{"compound": "KGaSnSe4", "space_group": "I222", "method": "DFT (LDA)", "formation energy [eV per atom]": -0.66}
{"compound": "HfRh", "space_group": "Pm-3m", "experiment": "formation enthalpy = -0.9929 eV/atom (experimental value quoted from Topor and Kleppa)", "method": "HSEsol", "formation energy [eV per atom]": -0.98}